Task: estimate the PBEsol result for Cd<sub>6</sub>S<sub>3</sub>SeTe<sub>2</sub> (P3m1, No. 156) (-1.5% uniaxial deformation along [11-20]).
Answer: average volume per atom 28.2 Å3/atom

Task: estimate the PET-OMat-S (machine-learned potential) result for PtCo<sub>3</sub>Fe<sub>2</sub> (Cmmm, No. 65) ((100)-plane biaxial strain: -0.8%).
Answer: strain-induced change in total energy 1.890 meV/atom and average in-plane normal stress (+ tensile, − compressive) -3.142 GPa

Q: What does PBEsol give for RuTa (P4/mmm, No. 123) ((110) in-plane biaxial strain of +2%, no out-of-plane cell relaxation)?
A: The electronic density of states near the Fermi level (within about 0.2 eV) is 1.011 states/eV per atom, the average electron speed at the Fermi level is 4.843 10⁵ m/s, the strain-induced change in total energy is 20.72 meV/atom and the average in-plane normal stress (+ tensile, − compressive) is 10.65 GPa.

Task: estimate the rev-vdW-DF2 result for Cu<sub>2</sub>MgO<sub>3</sub> (P4mm, No. 99).
Answer: density ρ 4.438 g/cc, mean nearest-neighbor separation 1.953 Å, length of lattice vector a 3.864 Å, unit-cell edge length c 9.996 Å and average Cu-site bond length (4 nearest neighbors) 1.949 Å

Q: What does PET-OMAD-S (machine-learned potential) give for ordered Sc<sub>0.5</sub>In<sub>0.5</sub>N (Cm, No. 8) (+1.2% shear deformation between [001] and [010])?
A: The strain-induced change in total energy is 0.242 meV/atom and the σ<sub>shear</sub> is 0.427 GPa.

Q: What does r2SCAN give for Sc<sub>2</sub>H<sub>3</sub>P<sub>3</sub>O<sub>9</sub> (P6<sub>3</sub>/m, No. 176) ((0001)-plane biaxial strain: +1.5%)?
A: The average volume per atom is 14.2 Å3/atom.
When unstrained Sc2H3P3O9 (P63/m) is measured, the volume is 13.52 Å³/atom (293 K, diffraction).

Q: What does r2SCAN give for Al<sub>12</sub>P<sub>6</sub>As<sub>3</sub>BiSb<sub>2</sub> (P1, No. 1) (remark: doubtful)?
A: The CBM effective mass is 0.32 m₀.

Q: What does r2SCAN give for a nanosheet of ordered AlTe<sub>0.25</sub>S<sub>0.25</sub>Se<sub>0.5</sub> (remark: doubtful)?
A: The CBM depth below vacuum is 3.84 eV.

Q: What does MACE-MPA-0 (machine-learned potential) give for ordered Sn<sub>0.5</sub>Si<sub>0.5</sub> (Pmma, No. 51) ((010)-plane biaxial strain: -3%)?
A: The strain-induced change in total energy is 12.50 meV/atom and the average in-plane normal stress (+ tensile, − compressive) is -2.571 GPa.

Task: estimate the r2SCAN+D3(BJ)-ATM result for ordered NbAs<sub>0.75</sub>P<sub>0.25</sub> (Cm, No. 8).
Answer: electronic density of states near the Fermi level (within about 0.4 eV) 0.240 states/eV per atom

Q: What does PBEsol give for Gd2O3 (P-4m2)?
A: The E<sub>form</sub> is -3.33 eV/atom.
When Gd2O3 (Ia-3) is measured, the formation enthalpy is -1819.6 kJ/mol (298.15 K).

Q: What does PBEsol give for CoRh (P-6m2, No. 187)?
A: The N(E<sub>F</sub>) is 1.186 states/eV per atom, the average electron speed at the Fermi level is 3.498 10⁵ m/s, the spin polarization P close to the Fermi level is -5.62 % and the largest atomic spin magnetic moment is 1.853 Bohr magnetons.

Q: What does PBEsol give for ordered Mg<sub>0.2</sub>Zn<sub>0.8</sub>S<sub>0.8</sub>Se<sub>0.2</sub> (R3m, No. 160) ((0001)-plane biaxial strain: +2.4%)?
A: The CBM effective mass is 0.16 m₀.

Q: What does LDA give for ordered Ge<sub>1.5</sub>Si<sub>0.5</sub>C (P3m1, No. 156) (remark: doubtful: it includes the strain energy of another functional's geometry)?
A: The E<sub>form</sub> is 0.40 eV/atom.

Q: What does WC give for Mo<sub>2</sub>FeCsO<sub>8</sub> (P-3m1, No. 164)?
A: The largest atomic spin magnetic moment is 3.954 Bohr magnetons.

Task: estimate the GFN1-xTB (tight binding) result for 24R-SiC ((0001) in-plane biaxial strain of -1.5%, no out-of-plane cell relaxation).
Answer: CBM effective mass 0.58 m₀
Experiment gives unstrained SiC (alpha, wurtzite, P63mc) an electron mass of 0.6 m_e (300 K).

Q: What does vdW-DF2 give for Te-I ((0001)-plane biaxial strain: -1.5%) (remark: doubtful: it relaxed to a cell whose proportions differ from the given one's by over 8%)?
A: The lowest zone-center optical phonon frequency (negative if imaginary) is 68.41 1/cm.

Q: What does r2SCAN+rVV10 give for α-SnO?
A: The average volume per atom is 17.1 Å3/atom.
Experiment gives it a volume of 17.48 Å³/atom (diffraction).

Q: What does vdW-DF give for GaLaO<sub>3</sub> (I4/mcm, No. 140)?
A: The average volume per atom is 12.6 Å3/atom.
Measurements on GaLaO3 (Pnma) find a volume of 11.74 Å³/atom (diffraction).

Task: estimate the r2SCAN result for ordered Sn<sub>0.25</sub>Si<sub>0.75</sub> (P-4m2, No. 115).
Answer: lowest zone-center optical phonon frequency (negative if imaginary) 109.8 1/cm

Task: estimate the PBE result for TiZnTl<sub>2</sub>S<sub>4</sub> (C2/m, No. 12).
Answer: average volume per atom 22.2 Å3/atom

Task: estimate the PBE result for rock-salt MgO ((111) in-plane biaxial strain of +2.4%, no out-of-plane cell relaxation).
Answer: strain-induced change in total energy 12.46 meV/atom and average in-plane normal stress (+ tensile, − compressive) 8.612 GPa

Q: What does PBE give for CdAu (P-6m2, No. 187)?
A: The bulk modulus is 80 GPa.

Task: estimate the SevenNet-l3i5+D3(BJ) (machine-learned potential) result for HfSiO<sub>4</sub> (F-43m, No. 216).
Answer: average volume per atom 23.2 Å3/atom
As measured, HfSiO4 (I41/amd) has a volume of 10.73 Å³/atom (diffraction).